Calculated properties

compound & symmetry & case & method & remark & result & experiment \\
\hline
HfSSe & P3m1, trigonal & - & r2SCAN meta-GGA & doubtful: it includes the strain energy of another functional's geometry & E_form -1.7 eV per atom & - \\
carborundum & P6_3/mmc, hexagonal & - & r2SCAN meta-GGA & doubtful: it includes the strain energy of another functional's geometry & E_form 0.5 eV per atom & SiC (β, cubic, F-43m): formation enthalpy = -65 kJ/mol (298 K) \\
In4PBi3 & Amm2, orthorhombic & - & DFT-LDA & doubtful & lattice constant a 4.376 Å; lattice constant b 10.87 Å; largest P–ligand distance in the first coordination shell 2.963 Å & - \\
Y6AlN7 & C2/m, monoclinic & - & DFT-LDA & doubtful: the gap is so narrow that the bands may be inverted & me* 0.20 m0 & - \\
molybdenum monoarsenide & I4_1md, tetragonal & +0.5% (001) biaxial strain & r2SCAN+rVV10 & - & theoretical energy band gap 0.0 eV & - \\
1T-palladium ditelluride & - & +2% uniaxial strain parallel to [1-100] & DFT (PBEsol) & - & min. optical phonon freq. at Γ (imag. as negative) 78.05 cm⁻¹ & - \\
orthorhombic lanthanum scandium oxide & Pnma, orthorhombic & +1.5% uniaxial strain parallel to [100] & MACE-MPA-0 (machine-learned potential) & - & min. optical phonon freq. at Γ (imag. as negative) 88.09 cm⁻¹ & - \\
GeSi5 & P3m1, trigonal & constrained to the SnSi5 lattice & DFT (PBEsol) & - & C33 147.3 GPa; C44 51.02 GPa; ν (Hill average) 0.149; polycrystalline longitudinal elastic wave velocity vl 7.145 km/s; polycrystalline transverse sound velocity 4.587 km/s; Debye temperature from elastic constants 533.8 K & - \\
ordered Mg0.5Zn0.5O & Pmc2_1, orthorhombic & - & r2SCAN meta-GGA & - & modulus of rigidity (Hill average) 46.18 GPa; Hill Young's modulus EH 124.5 GPa & - \\
AgCrTe2 & R3m & +3% biaxial strain in the (0001) plane, other dimensions held & revPBE+U & - & maximum site-projected spin moment 3.706 Bohr magnetons & - \\
Sc2YN3 & P-3m1 & -0.5% biaxial strain in the (0001) plane & DFT (PBEsol) & - & density of states within about 0.2 eV of the Fermi energy 0.030 states/eV per atom; energy difference ΔE with respect to the unstrained lattice 0.929 meV/atom; average in-plane normal stress (+ tensile, − compressive) -2.237 GPa & - \\
cubic perovskite potassium tantalum oxide & - & +2.4% biaxial strain parallel to (111), zero out-of-plane strain & DFT (PBE) & - & theoretical minimum direct band gap 2.686 eV & unstrained KTaO3 (Pm-3m): smallest direct gap = 4.35 eV (single crystal, spectroscopic ellipsometry) \\
K3ScCl6 & Fm-3m, cubic & - & DFT (PBEsol) & - & E_form -2.0 eV per atom & - \\
Si8C3Ge5 & Cm, monoclinic & +2.4% (001) biaxial strain & GFN1-xTB (tight binding) & - & mean atomic volume 19 Å³ per atom & - \\
HfTi3Ge4Si4 & C2 & - & r2SCAN meta-GGA & - & mean atomic volume 15 Å³ per atom & - \\
lithium hexafluorostannate & P-31m, trigonal & - & DFT (PBEsol) & - & D_calc 4.221 g/cm³; average nearest-neighbor distance ⟨dNN⟩ 1.997 Å; lattice constant a 4.954 Å; lattice parameter c 4.564 Å; average of the 6 shortest interatomic distances from the Sn site 1.994 Å & a = 4.95, c = 4.56 Å (α, Li2ZrF6 type, low-temperature phase) \\
K2Cr2MnO7 & P2_1, monoclinic & - & PBE+U & - & lattice constant a 5.699 Å; lattice constant b 8.602 Å; lattice parameter c 8.604 Å; β angle of the conventional unit cell 90.10 ° & - \\
TiWO5 & Pmn2_1, orthorhombic & - & DFT (PBEsol) & - & mean atomic volume 13 Å³ per atom & - \\
ordered In0.5Ga0.5S0.25Se0.75 & P3m1, trigonal & -1.5% biaxial strain parallel to (0001), zero out-of-plane strain & HSE06@PBE & - & theoretical energy band gap 1.4 eV & - \\
FeCo2Pt & Cm, monoclinic & - & r2SCAN meta-GGA & - & magnetization M 1.8 μB per atom & - \\
cubic ScPb2TaO6 & - & - & DFT (PBE) & - & mean atomic volume 14 Å³ per atom & - \\
ordered Mg0.5Cd0.5GaAlO4 & Imm2, orthorhombic & +2% uniaxial strain parallel to [100] & HSE06@PBE & - & theoretical minimum direct band gap 4.387 eV & - \\
Al2SiO5 & Cmcm, orthorhombic & - & DFT (PBEsol) & - & E_form -3.0 eV per atom & Al2SiO5 (sillimanite, Pnma): formation enthalpy = -2586.1 kJ/mol (298.15 K) \\
elemental chromium & Im-3m, cubic & - & r2SCAN meta-GGA & - & density of states within about 0.2 eV of the Fermi energy 0.609 states/eV per atom; mean Fermi speed 5.677 10⁵ m/s; Drude plasma energy ħω_p averaged over directions 7.257 eV; ρ0λ averaged over transport directions 5.976 10⁻¹⁶ Ω m² & - \\